Experimentally, ZnS (F-43m) has a bulk modulus of 77.1 GPa. Calculations on 15R-ZnS (space group R3m) with r²SCAN yield a bulk modulus of 78 GPa.
With PBE, we obtain for CrLaN<sub>2</sub> (space group #123) a bulk modulus of 182 GPa.
With PBE, we obtain for Mg2Cu3Si (space group R-3m) a bulk modulus of 100 GPa.
Calculations on In<sub>2</sub>Au<sub>7</sub>Pt (space group #12) (treated as non-magnetic) with r²SCAN yield a bulk modulus of 136 GPa.
Calculations on ZrTlGeTe (space group P4/nmm) with r²SCAN yield a bulk modulus of 57 GPa.
With r²SCAN, we obtain for CdLi<sub>2</sub>Si (space group #166) a bulk modulus of 51 GPa.
With r²SCAN, we obtain for V<sub>2</sub>B<sub>3</sub> (space group #63) (treated as non-magnetic) a bulk modulus of 294 GPa.
With PBE, we obtain for Ni<sub>8</sub>Y (space group #139) a bulk modulus of 147 GPa.
Calculations on Li<sub>4</sub>BN<sub>2</sub>H (space group #71) (treated as non-magnetic) with r²SCAN yield a bulk modulus of 61 GPa.
Calculations on Ni<sub>4</sub>Mo<sub>2</sub>As<sub>3</sub> (space group #38) (treated as non-magnetic) with PBE yield a bulk modulus of 187 GPa.
Calculations on PdPtSe2 (space group Pmna) with r²SCAN+rVV10 yield a bulk modulus of 107 GPa.
With r²SCAN, we obtain for AlMnSi (space group #43) (treated as non-magnetic) a bulk modulus of 191 GPa.
Calculations on VTiSe<sub>2</sub> (space group #164) with r²SCAN yield a bulk modulus of 83 GPa.
Calculations on Sc<sub>2</sub>RbO<sub>3</sub>F (space group #11) with r²SCAN+rVV10 yield a bulk modulus of 68 GPa.
Calculations on BeNi<sub>4</sub>Sc (space group #191) with r²SCAN yield a bulk modulus of 170 GPa.
Measurements on LiCoO2 (layered rhombohedral (O3), R-3m) find a bulk modulus of 141 GPa (powder, 300 K, high-pressure synchrotron XRD). With r²SCAN+U, we obtain for spinel-like LiCoO2 a bulk modulus of 176 GPa.
Calculations on Al<sub>2</sub>MnO<sub>5</sub> (space group #12) with r²SCAN+U yield a bulk modulus of 153 GPa.
With r²SCAN, we obtain for Pd<sub>2</sub>Sb (space group #189) a bulk modulus of 137 GPa.
With r²SCAN, we obtain for AuEuSi (space group #109) a bulk modulus of 80 GPa.
Calculations on Ti2Ni (space group Fddd) with PBE yield a bulk modulus of 139 GPa.
With r²SCAN, we obtain for Mo<sub>5</sub>V<sub>2</sub>Ti<sub>2</sub>C<sub>9</sub> (space group #187) a bulk modulus of 327 GPa.
Calculations on BaCaZr2O6 (space group Pmc21) with r²SCAN yield a bulk modulus of 152 GPa.
With r²SCAN+rVV10, we obtain for Tm2Ge(TeO6)(TeO3)2 (space group P1) (no spin) a bulk modulus of 42 GPa.
With r²SCAN+rVV10, we obtain for SrV2O6 (space group Cmce) (no spin) a bulk modulus of 22 GPa.